With HSE, we obtain for hexagonal Na₃Sb a lattice constant a of 5.330 Å and a lattice constant c of 9.480 Å. Measurements on it find a = 5.36, c = 9.5 Å (α, hexagonal).

With vdW-DF-cx, we obtain for monoclinic Ga₂S₃ [No. 9] a lattice constant a of 11.089 Å, a lattice constant b of 6.379 Å, a lattice constant c of 7.028 Å and a cell angle β of 121.02 degrees. When it is measured, a = 11.127, b = 6.412, c = 7.038 Å (monoclinic alpha'-Ga2S3, 300 K, powder XRD, on the paper's own axes).

With r2SCAN+rVV10, we obtain for ScF3 [Pm-3m] a lattice constant a of 4.022 Å. Experiment gives it a = 4.011 Å (cubic ReO3-type, synchrotron X-ray powder diffraction).

Calculations on RhSb3 [Im-3] with vdW-DF-cx yield a lattice constant a of 9.275 Å. Experiment gives it a = 9.232 Å (skutterudite, 298 K).

Calculations on La₃LuSe₆ [No. 58] with PBE+D3 yield a lattice constant a of 14.579 Å, a lattice constant b of 17.526 Å and a lattice constant c of 4.142 Å. In the lab, it shows a = 14.62, b = 17.574, c = 4.154 Å (193 K, diffraction, on the paper's own axes).

With PBE0, we obtain for rock-salt SrS [Fm-3m] a lattice constant a of 6.034 Å. Measurements on it find a = 6.02 Å (298 K).

With revPBE+D3, we obtain for TlAgTe₂ [No. 119] a lattice constant a of 3.340 Å and a lattice constant c of 19.674 Å. Experiment gives it a = 3.92, c = 15.22 Å (298 K).

Calculations on chalcopyrite CuAlS₂ with r²SCAN yield a lattice constant a of 5.294 Å and a lattice constant c of 10.478 Å. Measurements on it find a = 5.323 Å.

Calculations on CsSbSe₂ [No. 14] with r²SCAN yield a lattice constant a of 7.843 Å, a lattice constant b of 10.280 Å and a cell angle β of 102.20 degrees.

Calculations on CePO4 [P21/c] with r2SCANh yield a lattice constant a of 6.465 Å, a lattice constant b of 7.033 Å, a lattice constant c of 8.204 Å and a cell angle β of 126.27 degrees. As measured, CePO4 (P21/c) has b = 7.025 Å (powder X-ray diffraction, on the paper's own axes).

Calculations on h-TbInO₃ with BEEF-vdW yield a lattice constant a of 6.397 Å and a lattice constant c of 12.433 Å. In the lab, it shows a = 6.319, c = 12.295 Å (hexagonal YMnO3 type).

Calculations on chalcostibite CuSbS₂ with r2SCANh yield a lattice constant a of 6.067 Å, a lattice constant b of 3.789 Å and a lattice constant c of 14.606 Å. Measurements on it find a = 6.016, b = 3.797, c = 14.499 Å (diffraction, on the paper's own axes).

Calculations on NiCO₃ [No. 167] with optB88-vdW yield a lattice constant a of 4.622 Å and a lattice constant c of 14.655 Å. In the lab, it shows a = 4.598, c = 14.723 Å (calcite type, 299 K, X-ray diffraction).

Calculations on BeTe [No. 216] with revPBE yield a lattice constant a of 5.707 Å. As measured, BeTe (F-43m) has a = 5.61 Å (sphalerite).

With r2SCAN+D4, we obtain for Cu2ZnGeSe4 [I-4] a lattice constant a of 5.576 Å and a lattice constant c of 11.063 Å. As measured, it has a = 5.607, c = 11.04 Å (powder XRD).

With HSE, we obtain for LiN₃ [No. 12] a lattice constant a of 5.616 Å, a lattice constant b of 3.343 Å, a lattice constant c of 4.913 Å and a cell angle β of 106.91 degrees. In experiments on LiN3 (C2/m), a = 5.627, b = 3.319, c = 4.979 Å (on the paper's own axes).

With MS2, we obtain for HoN [Fm-3m] a lattice constant a of 4.827 Å. In experiments on it, a = 4.874 Å (NaCl type).

Calculations on H-phase Ti₂CS with DFT-LDA yield a lattice constant a of 3.141 Å and a lattice constant c of 11.054 Å. Measurements on it find a = 3.204, c = 11.211 Å (hexagonal 211 MAX phase, ceramic).

With BLYP, we obtain for ZnMn2O4 [I41/amd] a lattice constant a of 5.786 Å and a lattice constant c of 9.606 Å. In experiments on ZnMn2O4 (I41/amd), a = 5.75, c = 9.17 Å (hetaerolite).

With B3LYP, we obtain for Hf₂SnC MAX phase [No. 194] a lattice constant a of 3.371 Å and a lattice constant c of 14.551 Å. As measured, Hf2SnC (P63/mmc) has a = 3.32, c = 14.39 Å (211 MAX phase).

With r2SCAN+D4, we obtain for Lu₅Si₃ [No. 193] a lattice constant a of 8.169 Å and a lattice constant c of 6.110 Å. In the lab, it shows a = 8.241 Å (Mn5Si3 type).

With revPBE+D3, we obtain for K2AgVS4 [Fddd] a lattice constant a of 5.731 Å, a lattice constant b of 12.643 Å and a lattice constant c of 21.719 Å. Experiment gives K2AgVS4 (Fddd) a = 5.807, b = 12.939, c = 22.296 Å (diffraction, on the paper's own axes).

With r2SCAN0, we obtain for δ-NbN a lattice constant a of 4.379 Å. In the lab, NbN (Fm-3m) shows a = 4.37 Å (NaCl type).

With revPBE, we obtain for KCu₄AsS₄ [No. 4] (remark: it relaxed far from the starting structure) a lattice constant a of 6.683 Å, a lattice constant b of 6.567 Å, a lattice constant c of 10.325 Å and a cell angle β of 105.91 degrees.

Calculations on BaPd(IO3)4 [P1] with optB86b-vdW yield a lattice constant a of 5.702 Å, a lattice constant b of 7.285 Å, a lattice constant c of 7.987 Å, a cell angle α of 105.67 degrees, a cell angle β of 93.34 degrees and a cell angle γ of 112.78 degrees.

With r²SCAN, we obtain for CsCdInTe₃ [No. 15] a lattice constant a of 12.728 Å, a lattice constant b of 12.728 Å, a lattice constant c of 24.768 Å and a cell angle β of 97.37 degrees.

With r2SCAN+D4, we obtain for lacunar spinel GaV₄Se₈ [No. 216] a lattice constant a of 10.155 Å. Experiment gives it a = 10.141 Å (cubic lacunar spinel, powder, 300 K, x-ray diffraction).

Calculations on L12 ScAl₃ with rVV10 yield a lattice constant a of 4.097 Å. In the lab, ScAl3 (Pm-3m) shows a = 4.103 Å (L12 ordered cubic, 300 K).

Calculations on NaVSi₂O₆ [No. 15] with r²SCAN yield a lattice constant a of 9.655 Å, a lattice constant b of 8.707 Å, a lattice constant c of 5.296 Å and a cell angle β of 106.63 degrees. Experiment gives it a = 9.634, b = 8.741, c = 5.296 Å (on the paper's own axes).

With r2SCAN+D3, we obtain for YbB₆ [No. 221] a lattice constant a of 4.095 Å. When it is measured, a = 4.148 Å (polycrystal).

Calculations on HfPtSn [No. 216] with revPBE+D3 yield a lattice constant a of 6.306 Å. Experiment gives it a = 6.31 Å (diffraction).

Calculations on tetragonal BiOI with DFT-LDA yield a lattice constant a of 3.945 Å and a lattice constant c of 9.001 Å. Experimentally, it has a = 3.996 Å (powder).